Ni$_{3}$Co$_{2}$Fe$_{5}$ [P4/mmm], +2.25% shear strain between [001] and [110] / PBEsol / density of states within about 0.2 eV of the Fermi energy: 0.942 states/eV per atom / near-E$_{F}$ spin polarization: -29.03 % / largest atomic spin magnetic moment: 2.548 μ_B / energy relative to the unstrained structure: 2.293 meV atom⁻¹ / shear stress component: 2.945 GPa
GeSi$_{5}$ [P2/m] / LDA / cell volume per atom: 20 Å^3/atom
Si$_{3}$GeSn$_{2}$ [Cm], -0.75% uniaxial strain along [001] / MACE-MPA-0 (machine-learned potential) / cell volume per atom: 25 Å^3/atom
TiSr$_{2}$Si$_{2}$O$_{8}$ [P4bm] / HSEsol / calculated min. direct gap: 5.938 eV
Ruddlesden-Popper distrontium stannate [I4/mmm], -1.6% biaxial strain in the (110) plane / HSE06@PBE / calculated band gap E$_{g}$: 4.7 eV [experiment: unstrained Sr2SnO4 (Cmce): optical gap = 4.6 eV (roughly, at an unstated temperature, by optical absorption)]
Ti2Si3C5 [P3m1], at 10 GPa / PBEsol (remark: doubtful) / static dielectric constant: 18
niobium monoarsenide [P$\bar{6}$m2] / PBEsol / density of states within about 0.2 eV of the Fermi energy: 0.197 states/eV per atom
bismuth iron oxide [R3c], -0.5% biaxial strain in the (0001) plane / PBE (remark: not the ground state) / total magnetic moment per atom: 0.8 μB/atom [experiment: BiFeO3 (perovskite): saturation moment per atom = 0.01 μB (in a saturating field, 5 K, weak ferromagnetism of canted antiferromagnet, epitaxial film, SQUID magnetometry)]
Sc2GaAlN4 [P4/mmm] / PBEsol / hole eff. mass (directional harmonic avg.): 0.252 m_0 / modulus of rigidity (Hill average): 159.0 GPa / VRH Young's modulus: 383.5 GPa / elastic stiffness coefficient c$_{11}$: 461.3 GPa / elastic stiffness coefficient c$_{12}$: 66.79 GPa
HfSnSe4, sheet, on the lattice of HfSnS4 / WC / density of states within about 0.2 eV of the Fermi energy: 0.196 states/eV per atom
TiHfS$_{4}$ [P$\bar{3}$m1], +1% biaxial strain in the (0001) plane / optB88-vdW / energy relative to the unstrained structure: 2.058 meV atom⁻¹ / mean in-plane stress (negative in compression): 1.594 GPa
AuLa$_{4}$LiO$_{8}$ [Cmmm], +4.5% uniaxial strain along [001] / PBEsol / effective mass of electrons: 1.19 m_0
Al$_{3}$Ni$_{2}$Rh [P$\bar{3}$m1] / SevenNet-l3i5 (machine-learned potential) / modulus of rigidity (Hill average): 36.96 GPa / VRH Young's modulus: 103.2 GPa / elastic stiffness coefficient c$_{11}$: 235.7 GPa / elastic stiffness coefficient c$_{12}$: 138.4 GPa / elastic stiffness coefficient c$_{13}$: 119.2 GPa / elastic stiffness coefficient c$_{33}$: 257.4 GPa
Rh$_{2}$LaAs$_{2}$ [P4/nmm], -0.75% biaxial strain in the (001) plane / PBE / calculated band gap E$_{g}$: 0.0 eV [experiment: unstrained Rh2LaAs2 (tetragonal CaBe2Ge2-type, P4/nmm): band gap = 0 eV (metallic, no gap)]
copper(I) gallium oxide [P3m1] / PBE (remark: without LO-TO splitting) / highest Γ-point phonon frequency: 540 cm⁻¹ [experiment: CuGaO2 (rhombohedral delafossite, R-3m): highest zone-centre phonon = 729 cm⁻¹ (Raman spectroscopy)]
Cr$_{4}$HfC$_{5}$ [R$\bar{3}$m] / PET-OMat-S (machine-learned potential) / compression modulus: 230 GPa
LiLaHfTiO6 [F-43m], at 10 GPa / PBEsol / calculated min. direct gap: 2.394 eV
Pb$_{5}$S$_{2}$Se$_{3}$ [R$\bar{3}$m], +1.5% uniaxial strain along [11-20] / PBE / calculated min. direct gap: 0.446 eV
CrPtO$_{2}$ [C2/m], -3% uniaxial strain along [001] / SevenNet-l3i5 (machine-learned potential) / cell volume per atom: 12 Å^3/atom
PbHgMn$_{4}$ [P$\bar{6}$m2], +2.4% biaxial strain in the (10-10) plane, other dimensions held / PBEsol / density of states within about 0.2 eV of the Fermi energy: 0.907 states/eV per atom / near-E$_{F}$ spin polarization: 14.14 % / largest atomic spin magnetic moment: 3.538 μ_B / mean in-plane stress (negative in compression): 4.185 GPa
Ni$_{2}$PdPtSi$_{4}$ [Pm], -2.4% biaxial strain in the (010) plane / RPBE / cell volume per atom: 14 Å^3/atom
fluorite-type CuAl$_{2}$, at 5 GPa / PBE (remark: without LO-TO splitting) / highest Γ-point phonon frequency: 304 cm⁻¹
CuCo [P6$_{3}$/mmc] / PBEsol / total magnetic moment per atom: 0.8 μB/atom
Ag$_{2}$ClI [R$\bar{3}$m] / GFN1-xTB (tight binding) / wavenumber of the lowest-lying optical phonon at the Brillouin zone centre (negative if imaginary): 60.81 cm⁻¹